DFT results

Mg3CdO4 (Pm-3m) (-1% biaxial strain in the (001) plane) was studied in DFT-PBEsol, where its ε(0) equals 18.0.

Within HSE06@PBE, the indium gallium aluminum arsenide InGaAlAs3 (No. 156) (applied [0001]–[11-20] shear of +5.4%) is found to have a theoretical energy band gap of 0.80 eV.

Within DFT-PBE, the cadmium tin copper oxide Cd2SnCuO4 (No. 99) is found to have a heat of formation of -0.81 eV/atom.

Within DFT (r2SCAN), Al1 Li1 Nb1 O6 Sb1 (No. 6) (remark: doubtful: it includes the strain energy of another functional's geometry) is found to have a heat of formation of -2.43 eV/atom.

the lead aluminum tantalum oxide Pb2AlTaO6 (No. 225) was studied in MACE-MPA-0 (machine-learned potential), where its lowest zone-centre optic mode frequency (negative when imaginary) equals 20.44 cm⁻¹.

Within Tersoff (force field), ordered Si0.125Ge0.875 (No. 25) (under biaxial strain of +2% in the (100) plane) is found to have a strain energy Es of 9.560 meV atom⁻¹ and an average in-plane stress (tensile positive) of 3.319 GPa.

Within DFT-PBEsol, Ge1 Hf2 O6 (No. 164) is found to have a theoretical energy band gap of 2.18 eV.

C3 Mo1 N3 Nb5 (No. 156) (under biaxial strain of -0.75% in the (0001) plane) was studied in DFT-PBE, where its DOS near EF (about ±0.4 eV) equals 0.425 states/eV per atom, its strain energy Es equals 2.586 meV atom⁻¹ and its average in-plane stress (tensile positive) equals -4.929 GPa.

the copper nickel fluoride CuNi5F12 (No. 65) was studied in DFT (r2SCAN), where its maximum atom-resolved spin moment equals 1.750 μB.

Within MACE-MPA-0 (machine-learned potential), tetragonal palladium oxide is found to have an average volume per atom of 13.0 Å3/atom. Measurements on PdO (P42/mmc) find a volume of 12.23 Å³/atom (diffraction).

Within PET-OMAD-S+D3(BJ) (machine-learned potential), CaSn2ZnO4 (I4mm) (-1% biaxial strain in the (001) plane) is found to have a strain energy Es of 1.481 meV atom⁻¹ and an average in-plane stress (tensile positive) of -1.440 GPa.

Within DFT-PBE, intermetallic TbAu2In (No. 225) is found to have a DOS near EF (about ±0.2 eV) of 1.645 states/eV per atom, an average Fermi velocity of 2.435 10⁵ m/s, a spin polarization P close to the Fermi level of -70.72 % and a maximum atom-resolved spin moment of 5.695 μB.

Within rev-vdW-DF2, Pt2 S1 Se1 Te2 (No. 6) (under biaxial strain of -2% in the (001) plane) is found to have a DOS near EF (about ±0.2 eV) of 0.324 states/eV per atom, a strain energy Es of 6.921 meV atom⁻¹ and an average in-plane stress (tensile positive) of -2.460 GPa.

SnTaGe2 (P3m1) was studied in DFT-PBE, where its heat of formation equals 0.59 eV/atom.

Within DFT (LDA), intermetallic Lu2Pd2Pb (No. 127) (remark: doubtful: it includes the strain energy of another functional's geometry) is found to have a heat of formation of -0.82 eV/atom.

Within DFT (LDA), rock-salt AgCl (Fm-3m) (+1% biaxial strain in the (001) plane) (remark: doubtful) is found to have a birefringence n∥ − n⊥ relative to the optic axis of 0.036.

C1 N4 Nb3 V2 (No. 38) (under biaxial strain of +4.5% in the (010) plane) was studied in DFT-PBE, where its DOS near EF (about ±0.2 eV) equals 0.428 states/eV per atom.

Within DFT (r2SCAN), ordered Hf0.75Zr0.25O2 (No. 111) (-3% axial strain along [001] at fixed cross-section) (remark: doubtful: two programs disagree under PBEsol) is found to have an average distance from each atom to its closest neighbor of 2.067 Å, a d_min(Zr–first shell) of 2.089 Å and a maximum first-shell bond length around zirconium of 2.089 Å.

Within DFT-PBEsol, Ge1 O4 Ti1 (No. 65) (P = 5 GPa) (remark: doubtful) is found to have an average high-frequency dielectric constant of 5.910.

the niobium arsenide Nb5As6 (No. 193) was studied in DFT-PBEsol, where its average volume per atom equals 18.2 Å3/atom.

GaAl4P5 (Cm) (+2% biaxial strain in the (001) plane, other dimensions held) was studied in DFT-PBEsol, where its average electron effective mass equals 0.34 mₑ.

intermetallic Y3MnCo2 (No. 141) was studied in DFT-PBE, where its net magnetic moment μ equals 0.00 μ_B/atom.

Within PET-OMat-S (machine-learned potential), the vanadium niobium nitride V2NbN3 (No. 164) is found to have an average volume per atom of 9.5 Å3/atom.

Zn3TeO6 (zinc orthotellurate) (No. 146) was studied in DFT-PBEsol, where its heat of formation equals -1.35 eV/atom.